## orthorhombic FeOCl (Pmmn)
rev-vdW-DF2 results
volume: 16 Å³/atom
expt.: volume 16.47 Å³/atom (diffraction)

## delafossite InCuO2 (R-3m)
MS2 results
volume: 14 Å³/atom
expt.: volume 13.60 Å³/atom (diffraction)

## 1T-TiSe2
BEEF-vdW results
volume: 24 Å³/atom
expt.: volume 21.60 Å³/atom (diffraction)

## cyanospinel K2HgC4N4
MS2 results
compression modulus: 17 GPa

## calcite-type FeCO3
LAK, under hydrostatic pressure results
compression modulus: 116 GPa
expt.: bulk modulus 117 GPa

## Na2B8O13 (P21/c)
r²SCAN0 results
theoretical E_g: 8.5 eV

## tetragonal SnF4 (I4/mmm)
optB86b-vdW results
formation enthalpy: -2.5 eV/atom
expt.: formation enthalpy -1188 kJ/mol (298.15 K)

## monoclinic FePS3 (C2/m)
r²SCAN+rVV10 results
remark: in its own antiferromagnetic order
net magnetization: 0.0 μB/atom

## rock-salt EuS (Fm-3m)
HSE06+D3 results
Θ_D: 290 K
expt.: Debye temperature 262 K (cubic)

## KI (Fm-3m), on the r2SCAN+rVV10 structure
r²SCAN with spin-orbit coupling results
theoretical min. direct gap: 4.36 eV
expt.: band gap 6.3 eV (rocksalt, 80 K, direct, Γ15(3/2)-Γ1 interband threshold, optical absorption)

## rock-salt NaBr (Fm-3m)
optB88-vdW results
volume: 26 Å³/atom
expt.: volume 26.65 Å³/atom (305 K, diffraction)

## BaAl4Se7 (Pc)
SCAN results
formation enthalpy: -1.3 eV/atom